DFT results

compound, space group, system, lab value, theory, remark, result
A15 Cr3Rh, -, -, -, AM05, -, density of states within about 0.4 eV of the Fermi level 1.447 states/eV per atom
ε-TaN, #189, -, -, HSE, -, density of states within about 0.4 eV of the Fermi level 0.078 states/eV per atom
monoclinic Zr6C3N2, #12, "neutral missing N atom, 33 atoms/cell", -, vdW-DF-cx, -, density of states within about 0.4 eV of the Fermi level 0.315 states/eV per atom
monoclinic Sc2MnFeCGe2(010) slab, #8, t_film = 9.2 Å, -, BLYP, doubtful: it includes the strain energy of another functional's geometry, surface energy 1.57 J/m²
orthorhombic BaMg2MnSe4, #63, -, -, HSE03, -, computed widest gap near the Fermi level 2.355 eV; computed gap between filled and empty levels 2.355 eV; largest spin moment on one atom 4.376 μB
Cr23C6-type Co23B6, -, "Al incorporated on the Co sublattice (next to 12 Co), sublattice concentration 1/23", -, GGA-PBEsol, -, density of states within about 0.4 eV of the Fermi level 1.069 states/eV per atom; spin polarisation near the Fermi level -53.38 %; net spin moment of the cell 25.01 μB; largest spin moment on one atom 1.942 μB
monoclinic LiCdInSe3(010) slab, #8, t_film = 6.3 Å, -, GGA-PBEsol, -, ionization potential 5.73 eV
tetragonal ordered Hf0.2Ti0.8C, #87, -, -, GGA-PBEsol, -, elastic constant C33 539.0 GPa; elastic constant C44 169.2 GPa; Poisson's ratio (Hill average) 0.213; longitudinal speed of sound in a polycrystal 8.586 km/s; transverse speed of sound in a polycrystal 5.186 km/s; elastic Debye temperature 782.0 K
tetragonal WMo8(101) slab, #139, t_film = 8.9 Å, -, r2SCAN+SOC, -, density of states within about 0.2 eV of the Fermi level 0.814 states/eV per atom
orthorhombic TiTe(100) slab, #62, t_film = 10.1 Å, -, GGA-PBEsol, -, surface energy 1.58 J/m²
orthorhombic CsRb2TaS2Se2, #42, -, -, LDA, -, energy of mixing from Rb3TaS2Se2 and Cs3TaS2Se2 in the Fmm2 structure -7.228 meV/atom
LaCu2Zn10, P-1, -, -, r²SCAN, -, lattice constant a 5.010 Å; lattice constant b 6.774 Å; lattice constant c 6.781 Å
SrPdP, P63/mmc, "(11-20) surface, 4.1 Å film", -, r²SCAN, -, work function 3.13 eV
monoclinic Cu2CdGeS3Te, #8, -, -, HSE, -, volume 22.1 Å³ per atom
TlTaSe3, Pnma, "(001) surface, 7.4 Å film", -, HSE, -, computed band gap 0.95 eV
Pd3Bi2MnO8, P-1, -, -, TM, -, density of states within about 0.4 eV of the Fermi level 0.199 states/eV per atom; spin polarisation near the Fermi level -29.57 %; largest spin moment on one atom 2.652 μB
L12 NbRu3, -, "Cr incorporated on the Nb sublattice, sublattice concentration 1/8", -, HISS, -, density of states within about 0.4 eV of the Fermi level 0.764 states/eV per atom
Mg4Pd5Au, P4/mmm, "(101) surface, 12.6 Å film", -, r²SCAN, -, mean distance to the nearest neighbour 2.665 Å; distance between the film's outermost nuclei 11.69 Å; shortest distance between two atoms 2.566 Å
SnSSe, P3m1, -, "SnSSe (alloy, P-3m1): band gap = 1.59 eV (nanostructure, diffuse reflectance)", GW (G0W0@PBE), -, computed widest gap near the Fermi level 1.069 eV; computed gap between filled and empty levels 1.069 eV
Fr2SnI4, -, "(100) film, about 9 Å thick (on the ordered crystal's own axes), with Br for the outermost I", -, TASK, -, ionization potential 4.59 eV
monoclinic W2Ru3Ir3, #6, "Pd incorporated on the Ir sublattice (site 3 of 3), sublattice concentration 1/12", -, r2SCAN+SOC, -, density of states within about 0.4 eV of the Fermi level 0.503 states/eV per atom
trigonal Co3Pd2, #156, "Ag incorporated on the Pd sublattice (site 2 of 4), 25% Ag-doped", -, r²SCAN, -, density of states within about 0.4 eV of the Fermi level 0.784 states/eV per atom; spin polarisation near the Fermi level -63.94 %; net spin moment of the cell 12.19 μB; largest spin moment on one atom 2.117 μB
triclinic Bi3Sb3Se4S2Te3, #1, -, -, vdW-DF-C09, -, mean electron effective mass 0.14 electron masses
monoclinic Pd7Cu3, #12, "neutral interstitial H atom, palladium-rich, 30 atoms/cell", -, MACE-MPA-0 (machine-learned potential), -, formation energy -0.20 eV